Computed values

ordered InSe0.625S0.375 [Cm, No. 8] by PET-OMAD-S+D3(BJ) (machine-learned potential) -> volume 26.3 Å^3/atom
rock-salt YN [Fm-3m] by r2SCAN+rVV10 -> volume 14.6 Å^3/atom [lab value: volume 14.65 Å³/atom (diffraction)]
GaInAl2O6 [R3, No. 146] by PBEsol -> volume 9.7 Å^3/atom
ordered SnS1.5Se0.5 [R-3m, No. 166] by PET-OMAD-S+D3(BJ) (machine-learned potential) -> volume 22.5 Å^3/atom
spinel ZnY2S4 by PET-OMat-S+D3(BJ) (machine-learned potential) -> volume 23.1 Å^3/atom
Mg3Sr [P63/mmc, No. 194] by PBE -> volume 30.0 Å^3/atom
HgPbSe2 [R3m, No. 160] by rev-vdW-DF2 -> volume 33.1 Å^3/atom
L10 GaTi by PET-OMat-S (machine-learned potential) -> volume 15.8 Å^3/atom
ferroelectric orthorhombic zirconium(IV) oxide by rigid-ion Morse (force field) -> volume 11.4 Å^3/atom [lab value: volume 11.28 Å³/atom (diffraction)]
Ti2Hf3Ta3Si8 [Pmm2, No. 25] by PBE -> volume 16.4 Å^3/atom
Ta2O5 (ditantalum pentoxide) [Cmmm, No. 65] by PBEsol -> volume 13.8 Å^3/atom [lab value: Ta2O5 (Pmmm): volume 12.73 Å³/atom (diffraction)]
SnGeSi8C10 [P1] by PBE -> volume 11.2 Å^3/atom
NiMnCl2I2 [Cm, No. 8] by rev-vdW-DF2 -> volume 25.7 Å^3/atom
low quartz (silicon(IV) oxide) by PBE -> volume 12.8 Å^3/atom [lab value: volume 12.56 Å³/atom (diffraction)]
NbV2B2C [P-3m1, No. 164] by RPBE -> volume 10.5 Å^3/atom
GeSi3C3Sn [P3m1] by LDA -> volume 13.6 Å^3/atom
Mn3CuAu2Sn2 [Amm2] by PBE -> volume 16.9 Å^3/atom
Al2GaIn2As5 [R3m, No. 160] by PET-OMAD-S+D3(BJ) (machine-learned potential) -> volume 24.2 Å^3/atom
L12 InAg3 by PBEsol -> volume 17.7 Å^3/atom [lab value: volume 17.79 Å³/atom (diffraction)]
2H-copper(I) gallium oxide by LDA -> volume 10.5 Å^3/atom [lab value: CuGaO2 (R-3m): volume 11.32 Å³/atom (diffraction)]
MgCaH4 [P21/m, No. 11] by PBE -> volume 10.7 Å^3/atom
Pt4GeSi [C2/m] by PBEsol -> volume 15.9 Å^3/atom
AlIn4ScN6 [Pm, No. 6] by r2SCAN -> volume 11.8 Å^3/atom
In2AlF9 [P-3m1, No. 164] by PBEsol -> volume 15.6 Å^3/atom